First-principles data

compound; space group; case; measured; functional; remark; result
lonsdaleite Si; -; -; band gap = 1.2 eV (4-layer polytype, optical transmission); PBEsol0; -; calculated bandgap energy 1.70 eV
ordered CsTa0.5Nb0.5O3; Fm-3m; -; -; MACE-MPA-0 (machine-learned potential); -; volume 14.4 A^3/atom
Li2BiSbO6; P4/m; pressurized to 6 GPa; -; PBE; -; volume 11.9 A^3/atom
NiCrF5; C2/c; -; -; PBE+U; -; volume 12.5 A^3/atom
Al3P2As; Imm2; -; -; GFN1-xTB (tight binding); -; "Hill shear modulus 35.39 GPa; E_Hill 90.76 GPa; Poisson's ratio (Hill) 0.282; empirically estimated Vickers hardness 5.344 GPa; longitudinal wave velocity of the polycrystalline aggregate 6.438 km s⁻¹; shear sound speed (polycrystalline) 3.546 km s⁻¹"
cubic perovskite CsCaF3; Pm-3m; +2% biaxial strain in the (001) plane; -; PET-OMAD-S+D3(BJ) (machine-learned potential); -; volume 18.2 A^3/atom
Nb2TiHfO8; Pmmm; -; -; PBE; -; magnetic moment per atom 0.04 μ_B/atom
ordered GaSe0.25S0.75; P-3m1; P-3m1 atomic arrangement with 0% mixed pairs; -; PBE+D3(BJ); -; "ρ 4.197 g/cc; ⟨d_NN⟩ 2.387 Å; cell parameter a 3.650 Å; c-axis length 31.14 Å"
CoPtAl2; P4/mmm; -; -; AM05; doubtful: it includes the strain energy of another functional's geometry; formation energy from the elements -0.76 eV atom⁻¹
ordered Ge0.5Si0.5O2; Cmmm; -; -; MACE-MPA-0 (machine-learned potential); -; compression modulus 246 GPa
α-Co; -; -; -; LDA; -; wavenumber of the lowest-lying optical phonon at the Brillouin zone centre (negative if imaginary) 177.1 cm^-1
Mn5CuSb2; I4/mcm; -; -; PBE; -; maximum spin magnetic moment on a single atom 3.190 μB
CsCl-type RbBr; Pm-3m; +2.25% uniaxial strain along [110]; unstrained RbBr (Fm-3m): band gap = 7.5 eV (at an uncertain temperature); PBEsol; -; calculated minimum direct band gap 4.137 eV
BaSnO2; P4mm; same cell size and shape as PbSnO2; -; rev-vdW-DF2; -; hole effective mass (harmonic mean over directions) 0.916 mₑ
cubic BAs; -; +0.5% (001) biaxial strain; -; PBE; -; average high-frequency dielectric constant 9.899
WMoSe6; Pmma; at 0.5 GPa; -; PBE+D3(BJ); -; "d_max from Mo to its first coordination shell 2.478 Å; (V − V_0)/V_0 -1.952 %"